CsCl-type LiPd [Pm-3m] was studied in MACE-MPA-0 (machine-learned potential) (remark: without LO-TO splitting), where its highest Γ-point phonon frequency equals 351 cm⁻¹. Within PET-MAD-S 1.6+D3(BJ) (machine-learned potential), Hf2ZrSe6 [P-31m] (under 3 GPa pressure) (remark: without LO-TO splitting) is found to have a highest Γ-point phonon frequency of 246 cm⁻¹. InGaPAs [P3m1] (biaxial ε∥ = -1.6%, (0001) plane) was studied in GFN1-xTB (tight binding) (remark: without LO-TO splitting), where its highest Γ-point phonon frequency equals 326 cm⁻¹. Within rev-vdW-DF2, TlAl2CSb [P4mm] (remark: without LO-TO splitting) is found to have a highest Γ-point phonon frequency of 635 cm⁻¹. Within DFT-r2SCAN, beta-TaRu (remark: without LO-TO splitting) is found to have a highest Γ-point phonon frequency of 141 cm⁻¹. rock-salt ScN [Fm-3m] (biaxial ε∥ = -1.5%, (001) plane) was studied in DFT-PBE (remark: without LO-TO splitting), where its highest Γ-point phonon frequency equals 328 cm⁻¹. Experimentally, ScN (Fm-3m) has a highest zone-centre phonon of 340.7 cm⁻¹ (film, spectroscopic ellipsometry). InGaSSe [P-6m2] ((0001)-plane biaxial strain: +1.5%, cell clamped out of plane) was studied in PBE+D3(BJ) (remark: without LO-TO splitting), where its highest Γ-point phonon frequency equals 305 cm⁻¹. Within DFT-PBEsol, AgCu2Bi [F-43m] (at the lattice parameters of AgCu2Sn) (remark: without LO-TO splitting) is found to have a highest Γ-point phonon frequency of 158 cm⁻¹. ZrWN2 [P-3m1] was studied in SevenNet-l3i5 (machine-learned potential) (remark: without LO-TO splitting), where its highest Γ-point phonon frequency equals 529 cm⁻¹. Si2N2O [Cmc21] (-3% biaxial strain in the (010) plane) was studied in DFT-r2SCAN (remark: without LO-TO splitting), where its highest Γ-point phonon frequency equals 1118 cm⁻¹. BaPbTi2O6 [Amm2] was studied in MACE-MPA-0+D3(BJ) (machine-learned potential) (remark: without LO-TO splitting), where its highest Γ-point phonon frequency equals 682 cm⁻¹. Zn2SeTe [R3m] (biaxial ε∥ = +0.5%, (0001) plane) was studied in Stillinger-Weber (force field) (remark: without LO-TO splitting), where its highest Γ-point phonon frequency equals 312 cm⁻¹. Within DFT-PBEsol, trigonal Mg3As2 (remark: without LO-TO splitting) is found to have a highest Γ-point phonon frequency of 284 cm⁻¹. Within DFT-PBEsol, Pb2SnZr3O9 [P-3m1] (remark: without LO-TO splitting) is found to have a highest Γ-point phonon frequency of 839 cm⁻¹. spinel Y2CdS4 (biaxial ε∥ = -3%, (001) plane) was studied in DFT-r2SCAN (remark: without LO-TO splitting), where its highest Γ-point phonon frequency equals 345 cm⁻¹. Within DFT-PBEsol, YMnAl [P4/nmm] (on the lattice of YMnSi) (remark: without LO-TO splitting) is found to have a highest Γ-point phonon frequency of 372 cm⁻¹. NaKO [F-43m] was studied in SevenNet-0 (machine-learned potential) (remark: without LO-TO splitting), where its highest Γ-point phonon frequency equals 221 cm⁻¹. Within SevenNet-l3i5 (machine-learned potential), Bi2RuFeO6 [R3] (remark: without LO-TO splitting) is found to have a highest Γ-point phonon frequency of 527 cm⁻¹. Within non-SCC DFTB (tight binding), rock-salt SiC ((001)-plane biaxial strain: +3%, cell clamped out of plane) (remark: without LO-TO splitting) is found to have a highest Γ-point phonon frequency of 909 cm⁻¹. When unstrained SiC (3-layer polytype, F-43m) is measured, the highest zone-centre phonon is 795 cm⁻¹ (Raman). Sc3In2N5 [R-3m] (biaxial ε∥ = +0.75%, (0001) plane) was studied in MACE-MPA-0+D3(BJ) (machine-learned potential) (remark: without LO-TO splitting), where its highest Γ-point phonon frequency equals 562 cm⁻¹. Within Stillinger-Weber (force field), HgZn3S4 [P3m1] (remark: without LO-TO splitting) is found to have a highest Γ-point phonon frequency of 460 cm⁻¹. YGa2N3 [P21/m] was studied in DFT-PBEsol (remark: without LO-TO splitting), where its highest Γ-point phonon frequency equals 741 cm⁻¹. Within EAM (force field), Fe9Pt2Ni [P4/mmm] (remark: doubtful: it relaxed to a cell whose proportions differ from the given one's by over 8%; without LO-TO splitting) is found to have a highest Γ-point phonon frequency of 320 cm⁻¹. Al3PAs2 [I-4m2] was studied in RPBE (remark: without LO-TO splitting), where its highest Γ-point phonon frequency equals 411 cm⁻¹.